DFT results

When ordered In0.5Al0.5S [I4/mcm, no. 140] is calculated with r2SCAN+rVV10, the DOS near EF (about ±0.2 eV) is 0.028 states/eV per atom. We ran GGA-PBEsol on CuZr2Sb3 [P-4m2] and found that its DOS near EF (about ±0.2 eV) is 0.586 states/eV per atom. We ran r2SCAN-L on L10 FePt [P4/mmm] and found that its DOS near EF (about ±0.2 eV) is 0.656 states/eV per atom, its mean magnitude of the group velocity on the Fermi surface is 5.129 10⁵ m/s, its spin polarization near EF is -45.18 % and its largest on-site spin moment is 3.041 μ_B. Experimentally, FePt (P4/mmm) has an ordered moment of 2.8 μB (for Fe, by neutron diffraction, on a bulk sample). When TaCoNi2 [I4/mmm] is calculated with MS-B86bl, the DOS near EF (about ±0.2 eV) is 1.249 states/eV per atom and the mean magnitude of the group velocity on the Fermi surface is 1.466 10⁵ m/s. When Hf2Zn3Al3 [Pmmm] is calculated with HSE06 hybrid DFT, the DOS near EF (about ±0.2 eV) is 0.217 states/eV per atom. When TaSi3C4 [Amm2, no. 38] (at 12 GPa) is calculated with TM, the DOS near EF (about ±0.2 eV) is 0.260 states/eV per atom. We ran N12 on AgZn5 [Cmmm, no. 65] (biaxial ε∥ = +1.2%, (001) plane) and found that its DOS near EF (about ±0.2 eV) is 0.290 states/eV per atom. When W2B3 [Cmcm] (on the lattice of Cr2B3) is calculated with LDA+SOC, the DOS near EF (about ±0.2 eV) is 0.307 states/eV per atom. We ran GGA-PBEsol on MnFe3Al4 [P4/mmm, no. 123] and found that its DOS near EF (about ±0.2 eV) is 0.961 states/eV per atom, its spin polarization near EF is -66.15 %, its largest on-site spin moment is 2.156 μ_B, its magnetocrystalline anisotropy K per atom (K > 0 for an easy axis) is 0.048 meV per atom, its E_MCA/V (easy axis positive) is 0.646 MJ/m³ and its local orbital moment on the most magnetic species is 0.043 μ_B. We ran WC on WC [P63/mmc] and found that its DOS near EF (about ±0.2 eV) is 0.288 states/eV per atom. When FeIrCuZn [F-43m, no. 216] is calculated with v2-sregTM (remark: doubtful: the average over energy may be far from the value at the Fermi level itself, and can even change the other way), the DOS near EF (about ±0.2 eV) is 0.688 states/eV per atom. When VSCl [C2/m, no. 12] (under uniaxial strain of -2.4% in the [010] direction, other dimensions fixed) is calculated with r2SCAN+D3(BJ) (remark: doubtful: the average over energy may be far from the value at the Fermi level itself, and can even change the other way), the DOS near EF (about ±0.2 eV) is 0.623 states/eV per atom. We ran optPBE-vdW on Cr4Mo [R-3m, no. 166] and found that its DOS near EF (about ±0.2 eV) is 0.764 states/eV per atom. When Hf5Ag3 [P4/mmm] (on the lattice of Hf5Zn3) is calculated with GGA-PBEsol, the DOS near EF (about ±0.2 eV) is 0.681 states/eV per atom. When BaTiSe3 [P63/mmc] (-1% uniaxial strain along [0001]) is calculated with rMS-RPBEl (remark: doubtful), the DOS near EF (about ±0.2 eV) is 0.319 states/eV per atom. We ran optB88-vdW on MnS2 [P63mc] and found that its DOS near EF (about ±0.2 eV) is 0.464 states/eV per atom, its spin polarization near EF is -12.67 % and its largest on-site spin moment is 2.826 μ_B. Experimentally, MnS2 (pyrite, Pa-3) has an ordered moment of 5 μB (for Mn). We ran r2SCAN+rVV10 on Hf2CoCu3Al2 [P3m1] (-0.8% uniaxial strain along [11-20]) and found that its DOS near EF (about ±0.2 eV) is 0.478 states/eV per atom, its E_strain is 0.636 meV per atom and its σ_uniaxial (tensile > 0) is -1.759 GPa. When Ta5WCr4 [P4/mmm, no. 123] is calculated with PBEsol+SOC, the DOS near EF (about ±0.2 eV) is 0.976 states/eV per atom. When Ti4CoAg3 [P4/mmm] is calculated with HSE12, the DOS near EF (about ±0.2 eV) is 0.339 states/eV per atom, the spin polarization near EF is 9.99 % and the largest on-site spin moment is 1.803 μ_B. When LaCdIn [P63mc] is calculated with PBEsol+D3(BJ), the DOS near EF (about ±0.2 eV) is 0.178 states/eV per atom. When Cu5Hg2Al [I4/mmm, no. 139] is calculated with r2SCAN meta-GGA, the DOS near EF (about ±0.2 eV) is 0.244 states/eV per atom. When Fe5Al3 [Cmmm, no. 65] (uniaxial strain ∥ [001]: -0.75%) is calculated with HSE06 hybrid DFT (remark: doubtful: the cells may be in different spin or electronic states, so their differences needn't come from the stated change), the DOS near EF (about ±0.2 eV) is 0.302 states/eV per atom, the spin polarization near EF is -9.90 % and the largest on-site spin moment is 2.930 μ_B. When Hf2ReMn3 [R-3m] is calculated with SCAN (remark: doubtful), the DOS near EF (about ±0.2 eV) is 0.583 states/eV per atom, the spin polarization near EF is 31.69 % and the largest on-site spin moment is 2.064 μ_B. When IrNiSi [P4/nmm, no. 129] is calculated with BLYP, the DOS near EF (about ±0.2 eV) is 0.764 states/eV per atom. We ran r2SCAN meta-GGA on FeCo7 [Cmmm, no. 65] and found that its DOS near EF (about ±0.2 eV) is 0.599 states/eV per atom, its spin polarization near EF is -57.34 %, its largest on-site spin moment is 2.898 μ_B and its structural energy difference relative to the Fm-3m form is 2.25 meV per atom. When NbAu2 [P6/mmm, no. 191] (biaxial ε∥ = +2%, (0001) plane) is calculated with HSE06 hybrid DFT, the DOS near EF (about ±0.2 eV) is 0.201 states/eV per atom. We ran r2SCAN meta-GGA on AgNi3Cu3Al [R3m] and found that its DOS near EF (about ±0.2 eV) is 0.535 states/eV per atom. When CoRuNi2Si4 [P4mm, no. 99] is calculated with OFR2 (remark: doubtful: the average over energy may be far from the value at the Fermi level itself, and can even change the other way), the DOS near EF (about ±0.2 eV) is 0.430 states/eV per atom. When BaPtSi3 [I4mm, no. 107] (-4.5% biaxial strain in (001), no Poisson relaxation) is calculated with WC, the DOS near EF (about ±0.2 eV) is 0.283 states/eV per atom, the E_strain is 64.84 meV per atom and the mean in-plane stress σ∥ (positive = tensile) is -13.18 GPa. When V2MoSn [Ama2] (+1.5% biaxial strain in the (010) plane) is calculated with DFT-LDA (remark: doubtful: the average over energy may be far from the value at the Fermi level itself, and can even change the other way), the DOS near EF (about ±0.2 eV) is 0.696 states/eV per atom. When FePdS2 [P-6m2, no. 187] is calculated with BEEF-vdW, the DOS near EF (about ±0.2 eV) is 0.742 states/eV per atom, the mean magnitude of the group velocity on the Fermi surface is 2.773 10⁵ m/s, the spin polarization near EF is 2.34 % and the largest on-site spin moment is 2.009 μ_B. When AlFeNi2C [P4/mmm, no. 123] is calculated with MS1, the DOS near EF (about ±0.2 eV) is 0.375 states/eV per atom, the spin polarization near EF is 17.24 % and the largest on-site spin moment is 1.906 μ_B.